First-principles data

When Cd1 Hg1 Te2 (space group P3m1) is calculated with PET-OMat-S (machine-learned potential), the Hill shear modulus is 13.09 GPa, the Young's modulus E in the Hill approximation is 34.48 GPa, the C11 is 50.49 GPa, the C12 is 26.05 GPa, the C13 is 17.75 GPa and the C33 is 58.71 GPa. We ran SevenNet-l3i5 (machine-learned potential) on L12 Fe3Al (space group Pm-3m) and found that its average volume per atom is 12.1 Å³ per atom. We ran PBEsol on CuAu-I ordered InGaAs$_{2}$ ((001) in-plane biaxial strain of -0.75%) and found that its strain energy E$_{s}$ is 0.835 meV per atom and its mean in-plane stress σ$_{∥}$ (positive = tensile) is -0.683 GPa. We ran LDA on Cu1 Ir2 (space group I4/mcm) (remark: doubtful: it includes the strain energy of another functional's geometry) and found that its E$_{form}$ is 0.42 eV/atom. When TaPtS2Se2 (space group P-3m1) (+1% biaxial strain in the (0001) plane) is calculated with PBE, the density of states N(E) averaged over approximately E$_{F}$ ± 0.2 eV is 0.347 states/eV per atom. We ran PBE on Mo1 Si6 W2 (space group C222) ((001) in-plane biaxial strain of +0.5%) and found that its average volume per atom is 13.7 Å³ per atom. When Cs2K3AgO2Te (space group P-4m2) is calculated with MACE-MPA-0 (machine-learned potential), the bulk modulus K is 21 GPa. We ran PBEsol on Co5 Pd1 (space group R32) (-3% strain applied along the [1$\bar{1}$00] axis) and found that its density of states N(E) averaged over approximately E$_{F}$ ± 0.2 eV is 0.886 states/eV per atom, its spin polarization near E$_{F}$ is -67.51 %, its maximum local spin moment is 1.697 μ_B and its σ (uniaxial, tension positive) is -9.553 GPa. We ran EAM (force field) on Fe5Ni2 (space group C2/m) (-2.4% biaxial strain in the (001) plane) and found that its average volume per atom is 10.6 Å³ per atom. When Cd2HgF6 (space group P-3m1) is calculated with SevenNet-l3i5 (machine-learned potential), the lowest zone-center optical phonon frequency (negative if imaginary) is 56.12 cm-1. We ran rev-vdW-DF2 on trigonal tellurium (+1.6% biaxial strain in (0001), no Poisson relaxation) and found that its strain energy E$_{s}$ is 2.710 meV per atom and its mean in-plane stress σ$_{∥}$ (positive = tensile) is 0.804 GPa. We ran r²SCAN on SnSi2Ge3 (space group Cm) (Cm order) (remark: doubtful) and found that its electron effective mass is 0.09 m_e. When Na2MnF6 (space group Fm-3m) is calculated with PBEsol, the Poisson's ratio (Voigt–Reuss–Hill average) is 0.308, the polycrystalline P-wave velocity is 3.779 km/s, the isotropic aggregate V$_{S}$ is 1.989 km/s and the elastic Debye temperature θ$_{D}$ is 285.9 K. We ran PBEsol on Cu2 O4 Zn1 (space group I4$_{1}$/a) and found that its average volume per atom is 10.2 Å³ per atom. When bismuth-IV is calculated with r²SCAN (remark: doubtful: the k-mesh, or the interpolation on it, may be too coarse), the density of states N(E) averaged over approximately E$_{F}$ ± 0.4 eV is 0.525 states/eV per atom. We ran PET-MAD-S 1.6 (machine-learned potential) on Mg2 S1 Se1 (space group P3m1) and found that its C44 is 15.65 GPa. Experiment gives Sb (R-3m) a highest zone-centre phonon of 150.1 cm⁻¹ (rhombohedral beta-antimony, Raman microscopy). When gray antimony (Sb) is calculated with PBEsol (remark: without LO-TO splitting), the maximum zone-center phonon frequency (no LO-TO splitting) is 140 cm-1. When Ag2 Nb3 S6 Te1 (space group Amm2) ((001) in-plane biaxial strain of +3%) is calculated with r²SCAN, the density of states N(E) averaged over approximately E$_{F}$ ± 0.4 eV is 0.377 states/eV per atom, the strain energy E$_{s}$ is 18.74 meV per atom and the mean in-plane stress σ$_{∥}$ (positive = tensile) is 4.809 GPa. Measurements on HgGa2S4 (I-4) find a volume of 22.21 Å³/atom (diffraction). We ran PBE on mercury thiogallate (space group P$\bar{4}$2m) and found that its average volume per atom is 23.6 Å³ per atom. Measurements on Sn3N4 (γ, spinel, Fd-3m) at ambient pressure find a band gap of 1.6 eV (direct, approximate). We ran HSE06@PBE on spinel tin nitride (at 9 gigapascals) and found that its calculated energy band gap is 2.00 eV. Experiment gives BiSe (Fm-3m) a volume of 26.87 Å³/atom (diffraction). We ran LDA on nevskite (BiSe) (space group P-3m1) and found that its average volume per atom is 28.2 Å³ per atom. Experimentally, GaSe (P63/mmc) has a hole mass of 0.8 m_e (hexagonal, in the basal plane). When 2H β-gallium selenide is calculated with r²SCAN, the harmonic average of the effective mass of holes over crystal directions is 0.270 m_e. When Ag1 Al2 Co1 (space group P4/mmm) ((001) in-plane biaxial strain of -2%) is calculated with r²SCAN, the density of states N(E) averaged over approximately E$_{F}$ ± 0.2 eV is 0.256 states/eV per atom, the average Fermi velocity is 7.798 10⁵ m/s, the spin polarization near E$_{F}$ is 26.51 % and the maximum local spin moment is 0.616 μ_B. Experimentally, HgSe (F-43m) has a band gap of 0.0 eV (zero-gap material). We ran mBJ on wurtzite HgSe (space group P63mc) (remark: doubtful: the gap is so narrow that the bands may be crossed or inverted) and found that its calculated energy band gap is 0.12 eV.